According to SevenNet-l3i5 (machine-learned potential), MnCoNi6 [Pmm2] (+0.75% uniaxial strain along [001]) has a volume per atom of 11.0 Å3/atom.

According to r²SCAN, α-chromium (under biaxial strain of -1% in the (001) plane) has a volume per atom of 11.1 Å3/atom. Experimentally, unstrained Cr (Im-3m) has a volume of 11.99 Å³/atom (diffraction).

At the MS0 level, orthorhombic InMgF₅ [Immm] shows a volume per atom of 13.7 Å3/atom.

At the r2SCAN+D3(BJ) level, hexagonal SbSeI (antimony selenoiodide) [P6₃mc] shows a volume per atom of 32.9 Å3/atom. Measurements on SbSeI (Pnma) find a volume of 31.15 Å³/atom (diffraction).